tetragonal scheelite BiVO₄ | HSE | average volume per atom: 12.7 A^3/atom [measured: BiVO4 (Pbcn): volume = 13.46 Å³/atom (diffraction)]
Sc6TiV3Ag2 (I4mm) | GGA-PBEsol (remark: not the ground state; doubtful) | average volume per atom: 18.9 A^3/atom
K₂LiScBr₆ (P4/mcc, tetragonal) | HSE | calculated band gap: 3.78 eV
ordered TiTa₀.₅Nb₂.₅ (P4₂/mmc, tetragonal) | PET-MAD-S 1.6 (machine-learned potential) (remark: without LO-TO splitting) | maximum zone-center phonon frequency (no LO-TO splitting): 217 cm⁻¹
ordered YSc₀.₅In₀.₅N₂ (Cmmm, orthorhombic) | optB88-vdW (remark: doubtful: it includes the strain energy of another functional's geometry) | ΔE_f: -1.66 eV per atom
C₁₈H₁₂P₄ (P1̄, triclinic), P = 2 GPa | HSE06+D3 | a: 5.278 Å | b-axis length: 7.427 Å | c-axis length: 10.01 Å | volumetric mass density: 1.545 g/cc | mean nearest-neighbour distance: 1.199 Å | shortest C–neighbor distance in the first coordination shell: 1.079 Å
B2 NiMn (Pm3̄m, cubic), uniaxially strained by +2% along [001] | WC | magnetic moment per atom: 2.14 Bohr magnetons per atom
Co₇Ge (Pmm2, orthorhombic) | AM05 (remark: doubtful: it includes the strain energy of another functional's geometry) | ΔE_f: -0.06 eV per atom
K2AuLiTe2 (C2/m) | PET-OMat-S (machine-learned potential) | softest optical mode frequency at q = 0 (negative if unstable): 18.20 cm⁻¹
Pu4YCo3 (I4/mcm) | r²SCAN (remark: doubtful) | softest optical mode frequency at q = 0 (negative if unstable): -35.85 cm⁻¹
CuO (P4₂/mmc, tetragonal), +2.25% equibiaxial strain in (110) | r²SCAN | DOS near E_F (about ±0.2 eV): 0.554 states/eV per atom | average v_F: 2.993 10⁵ m/s | strain energy per atom: 4.354 meV per atom | mean in-plane stress (negative in compression): 3.042 GPa
Pd₃TeSSe₄ (P3m1, trigonal), +1.5% equibiaxial strain in (0001) | r²SCAN | DOS near E_F (about ±0.2 eV): 0.419 states/eV per atom
PbZnTe₂ (P3m1, trigonal) | GGA-PBEsol | harmonic mean of the directional hole effective masses: 0.425 m0
Ti₄CrN₄ (I4/m, tetragonal), +2.4% equibiaxial strain in (001) | HSE | magnetic moment per atom: 0.29 Bohr magnetons per atom
Cu3AgAl4O8 (R-3m) | SevenNet-0 (machine-learned potential) | C44: 27.94 GPa | ν (Hill average): 0.324 | aggregate compressional wave velocity V_P: 6.874 km s⁻¹ | transverse acoustic velocity v_T in polycrystalline form: 3.507 km s⁻¹ | Debye temperature (elastic): 534.0 K
Ba₂Al₂O₅ (P4/mmm, tetragonal), P = 20 GPa | WC | average volume per atom: 11.9 A^3/atom